Q: What does r²SCAN give for wurtzite zinc sulfide?
A: The volume is 19 Å³/atom.
Experimentally, it has a volume of 19.81 Å³/atom (diffraction).

Q: What does LDA give for a sheet of NiSBr (+6% uniaxial strain along a shortest lattice vector)?
A: The transverse strain in the plane is -1.879 %.

Task: estimate the PET-OMAD-S (machine-learned potential) result for a two-dimensional crystal of Sn2ZnO3.
Answer: lowest optical phonon at the zone centre (negative if imaginary) 36.00 cm⁻¹

Task: estimate the PBE result for FeCoPdNi in Pmmm, #47 (-2% uniaxial strain along [100]).
Answer: density of states within about 0.2 eV of the Fermi level 0.651 states/eV per atom, spin polarisation near the Fermi level -56.35 % and largest spin moment on one atom 2.880 μB

Q: What does r²SCAN give for HfTi4C2N3 in R3m, #160 (+0.5% biaxial strain in the (0001) plane)?
A: The density of states within about 0.2 eV of the Fermi level is 0.279 states/eV per atom, the energy relative to the unstrained cell is 0.888 meV/atom and the mean in-plane stress, positive in tension is 2.998 GPa.

Q: What does PBEsol give for ordered Hf0.5Ti0.5O2 in P4/mmm, #123 (remark: without LO-TO splitting)?
A: The top optical phonon is 702 cm-1.

Task: estimate the SevenNet-0 (machine-learned potential) result for ordered Rb0.5K0.5AlCl4 in Cmmm, #65.
Answer: lowest optical phonon at the zone centre (negative if imaginary) -48.13 cm⁻¹

Q: What does PBEsol give for Ruddlesden-Popper Ba3Zr2S7 in I4/mmm, #139?
A: The volume is 26 Å³/atom.
Experiment gives it a volume of 26.55 Å³/atom (295 K, diffraction).

Task: estimate the vdW-DF-cx result for PtPdNi2Ge4 in Pm, #6 (remark: doubtful: it includes the strain energy of another functional's geometry).
Answer: energy of formation -0.3 eV/atom

Task: estimate the r²SCAN+D3(BJ)-ATM result for zirconium(IV) nitride in I-43d, #220.
Answer: volume 16 Å³/atom

Q: What does PET-OMat-S (machine-learned potential) give for SnSi5C6 in P3m1, #156 (+2.25% biaxial strain in the (0001) plane)?
A: The volume is 12 Å³/atom.

Q: What does PBEsol give for NaAlTe2 in P3m1, #156?
A: The density is 3.693 g/cm³, the mean distance to the nearest neighbour is 2.651 Å, the lattice constant a is 4.388 Å, the lattice constant c is 8.230 Å and the mean distance from the Na site to its 4 nearest neighbours is 2.983 Å.